DFT results

SevenNet-l3i5 (machine-learned potential) gives rhombohedral Mo2NbC2 [R-3m] a compression modulus of 274 GPa.
MACE-MPA-0 (machine-learned potential) gives tetragonal CoVNaP2 [I-4m2] a compression modulus of 58 GPa.
When NbS2 (3-layer polytype, R3m) is measured, the bulk modulus is 57 GPa (powder X-ray diffraction in a diamond anvil cell to 14 GPa). HSE06+D3(BJ) predicts that cubic NbS2 [Pa-3] has a compression modulus of 142 GPa.
PBEsol gives tetragonal Ag4ScCa2Ge3 [P-4m2] (cell parameters taken from Ca2ScPd4Ge3) a compression modulus of 110 GPa.
GAM predicts that trigonal IrKSe2 [P-3m1] (cell parameters taken from KIrS2) has a compression modulus of 105 GPa.
PBEsol gives tetragonal Co3WSi5 [I-4m2] a compression modulus of 206 GPa.
HSE06 predicts that orthorhombic Ga2CoTa [Cmcm] has a compression modulus of 189 GPa.
MACE-MPA-0 (machine-learned potential) gives tetragonal InNiZrLi [P4/nmm] a compression modulus of 74 GPa.
SevenNet-0 (machine-learned potential) predicts that KCaNb2O6 [Cmmm] has a compression modulus of 153 GPa.
PBEsol predicts that CaLi2Ga [Fm-3m] has a compression modulus of 31 GPa.
SevenNet-0 (machine-learned potential) gives cubic Zr6Y2SO [Fm-3m] a compression modulus of 104 GPa.
r2SCAN gives hexagonal PdRbCsGe2 [P-6m2] a compression modulus of 18 GPa.
PET-MAD-S 1.6 (machine-learned potential) gives RbTaBr6 [R-3m] a compression modulus of 12 GPa.
rVV10 gives orthorhombic NOCl [Pnma] a compression modulus of 15 GPa.
MACE-MPA-0 (machine-learned potential) gives MgScIr4 [F-43m] (on the lattice of MgYIr4) a compression modulus of 148 GPa.
PET-OMat-S (machine-learned potential) predicts that Rh3In4 [R-3m] has a compression modulus of 117 GPa.